Computed values

Within PBEsol, Sn3PO4F3 in R3 (remark: doubtful) is found to have a lattice constant a of 11.89 Å. As measured, it has a = 11.87, c = 4.69 Å (diffraction).